Computed values

Q: What does r²SCAN+rVV10 give for Na2SnSe3 (Cc)?
A: The formation energy is -0.90 eV per atom.

Q: What does r²SCAN give for the neutral point defect Vac_Ni in V-phase Ti4Ni4Si7?
A: The change of the net moment by a vacancy is 0.00 μB.

Q: What does r²SCAN give for In3AsSe3 (Pmm2)?
A: The net magnetic moment is 0.00 μB per atom.

Task: estimate the r²SCAN result for Ni6InSi (P4/mmm).
Answer: surface energy of the lowest termination of the easiest face 1.00 J/m² and work function of the lowest termination of the easiest face 4.19 eV

Q: What does r²SCAN+U give for Cr8HfTi7F48 (I4/mmm)?
A: The formation energy is -3.32 eV per atom.

Q: What does r²SCAN give for TiNbC2 (C2/m)?
A: The density is 6.38 g/cm³, the cohesive energy is 7.43 eV/atom and the states at Fermi level is 0.289 per eV per atom.

Q: What does GGA-PBEsol give for C49 TiSi2?
A: The shear modulus is 116 GPa and the Young's modulus is 274 GPa.
In experiments on TiSi2 (C49, Cmcm), the Young's modulus is 142 GPa (film, wafer curvature). In experiments on TiSi2 (Fddd), the shear modulus is 116.9 GPa (single crystal, Hill average of Nakamura's measured elastic constants).

Q: What does r²SCAN+U give for triclinic CuWO4 (P-1)?
A: The formation energy is -1.74 eV per atom.
When CuWO4 (P-1) is measured, the formation enthalpy is -1105 kJ/mol (298 K).

Q: What does HSE06+D3 give for ZnSnC8O8N12H20Cl4 (P-1)?
A: The calculated least direct gap is 4.63 eV, the calculated band gap with spin-orbit coupling is 4.57 eV, the density is 2.11 g/cm³ and the energy above competing phases is 47 meV/atom.

Q: What does r²SCAN+D4 give for rhombohedral Bi2Se3 (R-3m)?
A: The exfoliation energy is 15.6 meV/Å².

Q: What does r²SCAN give for the point defect He_i in CaGdO2 (R-3m)?
A: The binding energy of one added He atom is -1.75 eV, the volume that one added He atom takes up is 7.3 Å³ and the change of the cell's net moment with one He atom added is 0.08 μB.

Q: What does r²SCAN+U give for NaCaMgFeSi4O12 (C2)?
A: The density is 3.42 g/cm³ and the energy above competing phases is 0 meV/atom.

Task: estimate the r²SCAN+rVV10 result for In2Zr3Te6 (C2/m).
Answer: formation energy -0.81 eV per atom

Q: What does r²SCAN give for Pt5Cu3 (R-3m)?
A: The formation energy is -0.16 eV per atom.

Task: estimate the GGA-PBEsol result for the (001) surface of Ni4B3 (Pnma) (no spin).
Answer: surface energy 2.68 J/m²

Task: estimate the r²SCAN result for Ce3Cu3Sb4 (I-43d) (remark: the magnetic order is undecided).
Answer: net magnetic moment 0.00 μB per atom